Computed values

Compound & Space group & Case & Method & Result & measured \\
\hline
Cs$_{2}$ZnGe$_{4}$S$_{10}$ & I$\bar{4}$ & - & HSE06 & atomic volume 31.0 Å3/atom & - \\
CsMn$_{2}$P$_{2}$ & I4/mmm & - & r²SCAN & max. atomic moment 3.50 Bohr magnetons; magnetisation μ$_{0M}$ 0.00 T; magnitude of the spin polarization at the Fermi level 0.00 %; min(E$_{non}$-FM) − E$_{FM}$ -259 meV per magnetic atom & ordered moment = 2.94 μB (for Mn, at 3.5 K, by neutron diffraction, on a powder) \\
cubic GaV$_{4}$S$_{8}$ & - & double counting: fixed, bands: pbesol, kelvin: 600 & PBEsol+DMFT at 600 K with a fixed double counting, paramagnetic & gap in the paramagnetic DMFT spectral function 0.0 eV; correlation-induced mass enhancement calculated with DMFT 2.10; coefficient of the T-linear electronic heat capacity per formula unit in DMFT 48.5 mJ/(mol K²); maximum persistent local moment μ$_{loc}$ (one Cartesian component, paramagnetic DMFT) 0.82 Bohr magnetons; largest single-axis instantaneous local moment from dynamical mean-field theory 1.97 Bohr magnetons & GaV4S8 (cubic lacunar spinel, F-43m): band gap = 0.26 eV (single crystal, 300 K, infrared reflectivity) \\
P3O7 & Pnma & - & HSE06 & calculated E$_{g}$ 7.14 eV & - \\
Zr$_{5}$O$_{3}$ & C2 & compare: mixture & BEEF-vdW against the same mixture relaxed again & BEEF-vdW decomposition energy ΔE$_{d}$ (compound minus competing-phase mixture) 27 meV/atom & - \\
ZrSnSiO6 & Pna21 & - & r2SCAN+rVV10 & formation energy -2.73 eV per atom & - \\
Ca$_{4}$TiO$_{5}$ & P1 & - & r2SCAN+U & max. atomic moment 1.25 Bohr magnetons; magnetisation μ$_{0M}$ 0.02 T & - \\
Y$_{2}$MnBBi & Cmmm & - & r2SCAN+rVV10 & formation energy -0.59 eV per atom & - \\